Calculated properties

Within r2SCAN+rVV10, Co5Pt6 (space group Immm) is found to have a volume of 14 Å³ per atom.
MgZrRuRh (space group P-42m) was studied in DFT-HSE06 (remark: doubtful: it includes the strain energy of another functional's geometry), where its energy relative to the F-43m order equals 15.69 meV/atom.
tetragonal La2Rh4FeBi3 (space group P-4m2, No. 115) was studied in AM05 (remark: not the ground state; doubtful: it includes the strain energy of another functional's geometry), where its energy of formation equals -0.4 eV per atom.
Within MACE-MPA-0 (machine-learned potential), trigonal RbIrAsO6 (space group P312, No. 149) is found to have a bulk modulus of 44 GPa.
Within DFT-PBEsol, tetragonal LaPtPO (space group P4/nmm, No. 129) (in the unit cell of LaPtAsO) is found to have a density of states within about 0.2 eV of the Fermi level of 0.332 states/eV per atom.
tetragonal Ta8N (space group P42/mnm, No. 136) was studied in PET-OMat-S (machine-learned potential), where its volume equals 17 Å³ per atom.
Within DFT-HSE06, tetragonal La3PbN2 (space group I4/mmm, No. 139) (in the unit cell of La3SnN2) is found to have a calculated band gap of 0.0 eV.
rhombohedral LuAsO3 (space group R3m, No. 160) was studied in DFT-HSE06, where its shear modulus (Hill average) equals 26.04 GPa, its Young's modulus (Hill average) equals 70.59 GPa, its Poisson's ratio (Hill average) equals 0.355, its longitudinal speed of sound in a polycrystal equals 4.426 km/s, its transverse speed of sound in a polycrystal equals 2.096 km/s and its elastic Debye temperature equals 274.7 K.
Within SevenNet-l3i5 (machine-learned potential), tetragonal LuGaH4F2 (space group I4/mmm, No. 139) is found to have an elastic constant C11 of 62.30 GPa, an elastic constant C12 of 50.13 GPa, an elastic constant C13 of 17.97 GPa, an elastic constant C33 of 239.4 GPa and an elastic constant C44 of -1.77 GPa.
Within r2SCAN+rVV10, orthorhombic IrCo6Ni5 (space group Cmmm, No. 65) is found to have a density of states within about 0.4 eV of the Fermi level of 0.854 states/eV per atom, a spin polarisation near the Fermi level of -61.67 % and a largest spin moment on one atom of 2.016 μB.
Within PET-MAD-S 1.6+D3(BJ) (machine-learned potential), triclinic C11H15CuCl2N2O2 (space group P1, No. 1) (pressure: 2 GPa) is found to have a lowest optical phonon at the zone centre (negative if imaginary) of 53.32 cm⁻¹.
Within mBJ, hexagonal Hf2N2Se (space group P63/mmc, No. 194) is found to have a hole mass (harmonic mean over directions) of 0.470 m_e.
tetragonal MnRu2In3 (space group P4/mmm, No. 123) was studied in PET-OMat-S (machine-learned potential), where its elastic constant C44 equals 66.01 GPa, its Poisson's ratio (Hill average) equals 0.304, its longitudinal speed of sound in a polycrystal equals 4.353 km/s, its transverse speed of sound in a polycrystal equals 2.308 km/s and its elastic Debye temperature equals 297.4 K.
Within DFT-HSE06, tetragonal Sc4RuCo (space group I422, No. 97) (pressure: 4 GPa) is found to have a volume of 18 Å³ per atom.
1T-palladium disulfide (space group P-3m1, No. 164) was studied in rev-vdW-DF2, where its density of states within about 0.2 eV of the Fermi level equals 0.339 states/eV per atom, its mean Fermi velocity equals 4.438 10⁵ m/s, its shear modulus (Hill average) equals 37.68 GPa, its Young's modulus (Hill average) equals 94.86 GPa, its elastic constant C11 equals 174.6 GPa and its elastic constant C12 equals 60.73 GPa.
Within DFT-r2SCAN, rhombohedral V9Mo4 (space group R-3m, No. 166) is found to have a volume of 14 Å³ per atom.
Within DFT-r2SCAN, monoclinic In2Ti2O7 (space group C2/m, No. 12) (ε_biax = +2% in the (001) plane) is found to have an energy relative to the unstrained cell of 6.663 meV/atom and a mean in-plane stress, positive in tension of 4.019 GPa.
Ta2Mn (space group I4/mmm) was studied in DFT-PBEsol, where its bulk modulus equals 241 GPa.
Within SCAN0, hexagonal GST-147 is found to have a calculated band gap of 1.1 eV. Experiment gives GeSb4Te7 (amorphous) an optical gap of 0.5 eV (film, optical transmission).
Within r2SCAN+SOC, rhombohedral HfTa3C3Si (space group R3m, No. 160) (remark: doubtful: it includes the strain energy of another functional's geometry) is found to have an energy of formation of -0.7 eV per atom.
Within DFT-PBEsol, tetragonal MgY3Sn2 (space group P4/mmm, No. 123) (remark: doubtful: the cell is unstable against strain in DFT) is found to have an elastic constant C11 of 38.16 GPa, an elastic constant C12 of 83.20 GPa, an elastic constant C13 of 53.24 GPa, an elastic constant C33 of 73.26 GPa and an elastic constant C44 of 7.75 GPa.
Within DFT-HSE06, monoclinic Pb3Sn2HgSe6 (space group C2/m, No. 12) is found to have a volume of 28 Å³ per atom.
hexagonal NbAu2 (space group P6/mmm, No. 191) (ε_biax = +3% in the (0001) plane) was studied in DFT-r2SCAN, where its volume equals 18 Å³ per atom. Experiment gives unstrained NbAu2 (P6/mmm) a volume of 16.69 Å³/atom (diffraction).
Within LDA+U, InCrBF6 (space group P1) (spins parallel) is found to have a net moment of 0.4 μB per atom.
rutile ruthenium dioxide (shear strain of +3% between the [110] and [001] directions) was studied in TASK, where its density of states within about 0.2 eV of the Fermi level equals 0.516 states/eV per atom.
Within v2-sregTM, tetragonal PbSnZnSe3 (space group I4mm, No. 107) (pressure: 2 GPa) (remark: doubtful: the average over energy may be far from the value at the Fermi level itself, and can even change the other way) is found to have a density of states within about 0.2 eV of the Fermi level of 0.112 states/eV per atom.
tetragonal SrMnZnP (space group P4/nmm, No. 129) was studied in PBEsol+DMFT, where its largest lasting moment of a d shell in the paramagnet equals 2.191 μB and its largest instantaneous moment of a d shell equals 2.786 μB.
PtCu15 (space group P-6m2) was studied in SevenNet-l3i5 (machine-learned potential), where its volume equals 12 Å³ per atom.
Within DFT-HSE06, RbBrI6 (space group R-3m) is found to have an onset of strong absorption (10 per μm) of 2.313 eV, a reflectance at 589 nm of 27.52 %, a refractive index at 193 nm of 2.191 and an extinction coefficient at 193 nm of 0.222.
Mn3Co4 (space group I4/mmm) was studied in DFT-PBEsol, where its density of states within about 0.2 eV of the Fermi level equals 1.178 states/eV per atom, its spin polarisation near the Fermi level equals 29.52 % and its largest spin moment on one atom equals 2.732 μB.
rhombohedral TiAg (space group R-3m, No. 166) was studied in DFT-r2SCAN, where its energy of formation equals 0.2 eV per atom. When TiAg (P4/nmm) is measured, the formation enthalpy is -3.199 kJ/mol, or -0.01658 eV/atom (powder, direct synthesis calorimetry).
tetragonal Pd4Mg3Al (space group P4/mmm, No. 123) (P4/mmm ordering, 50% unlike pairs) was studied in mBEEF, where its density of states within about 0.4 eV of the Fermi level equals 0.350 states/eV per atom and its energy relative to the Im-3m order equals -5.365 meV/atom.